Computed values

Task: estimate the r2SCAN+D3(BJ)-ATM result for hexagonal NaBC in P63/mmc, No. 194.
Answer: volume per atom 9 Å³ per atom

Q: What does DFT (r2SCAN) give for monoclinic In2SnGeSe4 in P2/m, No. 10?
A: The volume per atom is 25 Å³ per atom.

Task: estimate the PET-OMAD-S (machine-learned potential) result for tetragonal K2SrTa2O7 in I4/mmm, No. 139 (under 6 GPa).
Answer: volume per atom 14 Å³ per atom
Experiment gives K2SrTa2O7 (I4/mmm) at ambient pressure a volume of 14.42 Å³/atom (diffraction).

Task: estimate the DFT (r2SCAN) result for In2AlGaSe4 in P1.
Answer: volume per atom 28 Å³ per atom

Q: What does r2SCAN+SOC give for orthorhombic CuInSSe in I212121, No. 24 (uniaxial strain ∥ [001]: -0.75%)?
A: The volume per atom is 23 Å³ per atom.

Q: What does DFT-PBEsol give for orthorhombic Ca2GaAl in Cmcm, No. 63?
A: The volume per atom is 24 Å³ per atom.

Q: What does DFT (r2SCAN) give for Sr2OIBr in Ima2 (+1.5% biaxial strain in the (100) plane)?
A: The volume per atom is 31 Å³ per atom.

Task: estimate the DFT (r2SCAN) result for ε-indium(III) sulfide ((11-20) biaxial strain, ε = -1%).
Answer: volume per atom 22 Å³ per atom
Experiment gives unstrained In2S3 (R-3c) a volume of 21.83 Å³/atom (diffraction).

Task: estimate the MACE-MPA-0 (machine-learned potential) result for tetragonal ZrTiPd in P4/nmm, No. 129.
Answer: volume per atom 18 Å³ per atom

Q: What does DFT (r2SCAN) give for trigonal LaCuS2 in P3m1, No. 156 (under 2 GPa)?
A: The volume per atom is 22 Å³ per atom.
In experiments on LaCuS2 (P21/c) at ambient pressure, the volume is 20.70 Å³/atom (diffraction).

Task: estimate the r2SCAN+D3(BJ) result for delta-GaSe in P63mc (-1% uniaxial strain along [1-100]).
Answer: volume per atom 24 Å³ per atom
In experiments on unstrained GaSe (P63mc), the volume is 24.41 Å³/atom (diffraction).

Q: What does DFT (r2SCAN) give for cubic BaRa3F8 in Pm-3m, No. 221?
A: The volume per atom is 21 Å³ per atom.

Task: estimate the PET-MAD-S 1.6 (machine-learned potential) result for NaTaF6 in Fm-3m.
Answer: volume per atom 18 Å³ per atom

Task: estimate the DFT-PBEsol result for rhombohedral Ag3NbSeTe3 in R3m, No. 160.
Answer: volume per atom 26 Å³ per atom

Q: What does r2SCAN+SOC give for hexagonal Hf4InSnN2 in P-6m2, No. 187?
A: The volume per atom is 17 Å³ per atom.

Q: What does AM05 give for tetragonal Ca4SrO5 in I4/m, No. 87?
A: The volume per atom is 14 Å³ per atom.

Task: estimate the AM05 result for monoclinic IrPt2Al2 in C2/m, No. 12.
Answer: volume per atom 15 Å³ per atom

Q: What does hybrid DFT (HSE06) give for orthorhombic La2RhPd in Amm2, No. 38?
A: The volume per atom is 25 Å³ per atom.

Q: What does optB88-vdW give for Lu2AuO2 in I4/mmm?
A: The volume per atom is 17 Å³ per atom.

Task: estimate the PET-OMat-S (machine-learned potential) result for monoclinic Cd4S3Te in Cm, No. 8.
Answer: volume per atom 29 Å³ per atom

Task: estimate the DFT (r2SCAN) result for MgZnTe2 in P-4m2 (-2.25% biaxial strain in the (001) plane).
Answer: volume per atom 30 Å³ per atom

Q: What does vdW-DF-C09 give for IrRu in C2/m?
A: The volume per atom is 14 Å³ per atom.

Task: estimate the LDA+U result for delafossite copper indium oxide in R-3m, No. 166.
Answer: volume per atom 13 Å³ per atom
Experiment gives it a volume of 13.60 Å³/atom (diffraction).

Task: estimate the DFT-PBEsol result for monoclinic KNaLi2Be4Sb2P2 in Cm, No. 8.
Answer: volume per atom 18 Å³ per atom